Calculated properties

Crystal, Space group, Case, Functional, Remark, Result, experiment
tetrarooseveltite (BiAsO₄), -, "neutral bismuth vacancy, cell size N_atoms = 24", PBEsol, "doubtful: the moment doesn't fit the electron count, so bands are partly filled on this k-mesh", theoretical largest Eg near the Fermi energy 2.864 eV; theoretical E_LUMO − E_HOMO 0.000 eV, -
ordered Cd₀.₅Hg₀.₅GaAlTe₄, No. 5, -, r2SCAN, -, theoretical bandgap 1.53 eV, -
Al₂InAs₂P, No. 156, "neutral indium on the phosphorus site, cell size N_atoms = 54", r2SCAN, -, "avg. 1NN radial relaxation around the defect (+ outward, − inward) 0.185 Å; max. displacement of host atoms 0.355 Å", -
rocksalt HfN, No. 225, "(001)-oriented surface, 4.5 Å thick film", RPBE, doubtful: it includes the strain energy of another functional's geometry, surface formation energy 1.40 J/m2, -
TaW₂N₃ (tantalum tungsten nitride), No. 190, "(10-10)-oriented surface, 4.3 Å thick film", PBE, -, WF 4.03 eV, -
ordered PbSe₀.₇₅S₀.₂₅, No. 221, -, PBE, -, V/N 29.4 Å^3/atom, -
ordered In₀.₅Ga₀.₅Sb, No. 156, "(11-20)-oriented surface, 4.5 Å thick film", r2SCAN, -, ionization potential 5.24 eV, -
Ga₁₃C₂ (gallium carbide), -, "film, in (0001) orientation,, thickness ≈ 12 Å, Al substituted for the outermost Ga", revPBE, -, ionization potential 3.28 eV, -
Y₂AlSi₂ (yttrium aluminum silicide), No. 71, "(100)-oriented surface, 4.1 Å thick film", r2SCAN, -, WF 3.51 eV, -
stannite GaZn₂CuS₄, -, -, SevenNet-0 (machine-learned potential), -, V/N 19.7 Å^3/atom, "volume = 19.03 Å³/atom (299 K, diffraction)"
wurtzite ZnO, -, "(10-10)-oriented surface, 5.6 Å thick film", PW91, -, CBM depth below vacuum 4.53 eV, "electron affinity = 4.6 eV (single crystal, (10-10) face, sputtered and annealed, extrapolated to time zero after annealing, ARUPS)"
Ge5Si11, Pm, "neutral Si vacancy (site 1 of 11), 32-atom cell", GFN1-xTB (tight binding), -, theoretical E_LUMO − E_HOMO 0.000 eV, -
TaNb4N5, Amm2, -, WC, -, density of electronic states g(E) within roughly 0.4 eV on either side of the Fermi level 0.117 states/eV per atom, -
Li₂ZrF₆ (lithium zirconium fluoride), No. 162, -, PET-MAD-S 1.6+D3(BJ) (machine-learned potential), -, V/N 10.8 Å^3/atom, volume = 11.12 Å³/atom (diffraction)
CuPt-ordered GaP₀.₅As₀.₅, -, "(11-20)-oriented surface, 8.0 Å thick film", WC+SOC, -, theoretical bandgap 1.12 eV, "bulk GaP0.5As0.5 (alloy, F-43m): band gap = 2.0 eV (300 K)"
GeIn₂Te₄, No. 160, "free-standing 2D crystal, 1 ML", rev-vdW-DF2, -, density of electronic states g(E) within roughly 0.2 eV on either side of the Fermi level 0.266 states/eV per atom, -
BAlN2, Pmn21, -, PBE, doubtful: it includes the strain energy of another functional's geometry, enthalpy of formation -1.01 eV per atom, -
CuTe (copper telluride), No. 225, "(110)-oriented surface, 5.7 Å thick film", PBEsol, -, density of electronic states g(E) within roughly 0.2 eV on either side of the Fermi level 0.744 states/eV per atom, -
PbSe, -, sheet, PBE, -, lattice parameter along the a axis 4.399 Å; unit cell dimension b 4.405 Å; mean nearest-neighbour distance 2.823 Å; height difference Δz between the highest and lowest atoms 2.882 Å; mean nearest-neighbour (NN) distance of lead for a coordination number of 3 3.015 Å, -
ordered Ga₀.₇₅Al₀.₂₅N, No. 6, -, GFN1-xTB (tight binding), -, V/N 12.8 Å^3/atom, -
PbSb2O6-type SrSb2O6, P-31m, "(11-20) surface, 10.7 Å film", r2SCAN, doubtful: it includes the strain energy of another functional's geometry, surface formation energy 1.35 J/m2, -
ordered In₀.₇₅Al₀.₂₅Sb₀.₆₂₅As₀.₃₇₅, No. 5, -, MACE-MPA-0 (machine-learned potential), -, V/N 31.9 Å^3/atom, -
AgAl, R-3m, "neutral Ag interstitial, 32-atom cell, Ag-rich", LDA, -, defect formation enthalpy ΔHf 2.47 eV, -
alpha-VSr₂O₄, -, "(001)-oriented surface, 12.6 Å thick film", r2SCAN, -, net magnetic moment μ 0.14 μ_B/atom, -
Sn2PtS5Se, P3m1, "Sb substituting for Sn (next to 3 S and 3 Se), 12.5% Sb", rev-vdW-DF2, -, lattice parameter along the a axis 3.677 Å; unit-cell parameter c 16.93 Å; average bond length at the dopant site (6 nearest neighbors) 2.697 Å; ΔV_atom/V_atom 0.683 %, -
ordered In₀.₅Al₀.₅GaO₃, No. 146, -, PBE, -, density 5.981 g cm⁻³; mean nearest-neighbour distance 1.955 Å; lattice parameter along the a axis 5.127 Å; unit-cell parameter c 13.80 Å; mean nearest-neighbour (NN) distance of aluminum for a coordination number of 6 1.949 Å; mean nearest-neighbour (NN) distance of gallium for a coordination number of 6 2.048 Å, -
WMo3SeS5Te2, Pm, -, optB88-vdW, -, enthalpy of formation -0.77 eV per atom, -
ordered In₀.₅Ga₀.₅S, No. 164, "free-standing 2D crystal, 3L", PBE+D3(BJ), -, mean nearest-neighbour distance 2.446 Å; height difference Δz between the highest and lowest atoms 20.78 Å; avg. interlayer spacing 7.974 Å, -
KTlCl₂ (potassium thallium chloride), No. 164, "(10-10)-oriented surface, 3.7 Å thick film", LDA, -, CBM depth below vacuum 2.77 eV, -
Ga2Al4PAs5, Cm, "neutral As-on-Al antisite (site 4 of 4), 36-atom cell", AM05, -, theoretical largest Eg near the Fermi energy 0.261 eV; theoretical E_LUMO − E_HOMO 0.261 eV, -
TaSiC2, P3m1, "N substituting for C (site 3 of 6), 1 in 18", PBEsol, -, density of electronic states g(E) within roughly 0.4 eV on either side of the Fermi level 0.348 states/eV per atom, -
Ti-Ag compound Ti₂Ag, No. 139, "(001)-oriented surface, 6.0 Å thick film", PET-OMat-S (machine-learned potential), -, surface formation energy 2.51 J/m2, -